First-principles data

compound, space group, system, lab value, functional, result
Zr3Al, "Pm-3m, cubic", at p = 6 GPa, -, DFT (LDA), density of states within about 0.2 eV of the Fermi energy 0.659 states/eV per atom; mean magnitude of the group velocity on the Fermi surface 3.857 10⁵ m/s
ordered GaP0.5Sb0.5, "R-3m, rhombohedral", in the unit cell of In2PSb, -, DFT (r2SCAN), resistivity–mean free path product in the basal plane 10.42 10⁻¹⁶ Ω m²; c-axis resistivity scaling figure of merit (ρ0λ) 12.39 10⁻¹⁶ Ω m²
fcc Au, -, -, volume = 16.96 Å³/atom (diffraction), DFT-PBEsol, volume 17.0 Å3/atom
cubic ZrC, -, "+2.25% biaxial strain in (001), no Poisson relaxation", -, rev-vdW-DF2, computed band gap 0.00 eV
γ-CuBr, F-43m, at 1.5 GPa, CuBr (F-43m) at ambient pressure: volume = 23.09 Å³/atom (diffraction), DFT-PBEsol, volume 21.3 Å3/atom
CaAl2Ge2, "P-3m1, trigonal", -, "volume = 21.68 Å³/atom (293 K, diffraction)", AM05, volume 21.3 Å3/atom
smithsonite (ZnCO3), "R-3c, rhombohedral", -, -, mBJ, average electron effective mass 0.89 m₀
body-centered cubic Sr, -, -, -, PBE+D3(BJ), density of states within about 0.2 eV of the Fermi energy 1.166 states/eV per atom; mean magnitude of the group velocity on the Fermi surface 2.856 10⁵ m/s; ħω_p (directional average) 2.574 eV; direction-averaged ρλ 30.13 10⁻¹⁶ Ω m²
TiAl, "I41/amd, tetragonal", -, -, RPBE, density of states within about 0.2 eV of the Fermi energy 0.556 states/eV per atom; mean magnitude of the group velocity on the Fermi surface 3.044 10⁵ m/s
MgO, "Fm-3m, cubic", -, volume = 9.34 Å³/atom (diffraction), rigid-ion Morse (force field), volume 9.5 Å3/atom
HfVNb2N4, P-6m2, -, -, DFT-PBE, volume 10.6 Å3/atom
TiNbMoAl5, "P4/mmm, tetragonal", -, -, DFT (r2SCAN), density of states within about 0.2 eV of the Fermi energy 0.509 states/eV per atom
L12 AuCu3, Pm-3m, -, "Debye temperature = 285 K (ordered L1_2, calorimetric)", DFT-PBEsol, Poisson's ratio from the Hill-averaged bulk and shear moduli 0.350; longitudinal sound speed in the polycrystalline material 4.431 km s⁻¹; vt (polycrystal) 2.131 km s⁻¹; Debye temperature from elastic wave velocities 304.8 K
NiMo, "Pm-3m, cubic", in the unit cell of WMo, -, DFT-PBE, net magnetic moment μ 0.00 μB per atom
wurtzite GaN, P63mc, -, band gap = 3.4 eV (2H), DFT-PBEsol, computed minimum direct band gap 1.895 eV
LiZn3, "P63/mmc, hexagonal", -, -, DFT-PBEsol, compression modulus 72 GPa